First-principles data

MACE-MPA-0 (machine-learned potential) run on orthorhombic MnFePtNi5 [Imma] finished: B_0 = 205 GPa
DFT (r2SCAN) run on cubic PbRuO3 [Pm-3m] (remark: doubtful) finished: B_0 = 187 GPa [measured: PbRuO3 (orthorhombic perovskite Pbnm, Pnma): bulk modulus = 189.8 GPa (powder, 300 K, synchrotron XRD in diamond anvil cell)]
DFT (LDA) run on L12 YAl3 [Pm-3m] finished: B_0 = 85 GPa
PET-OMat-S (machine-learned potential) run on Li2BrI [R3m] finished: B_0 = 16 GPa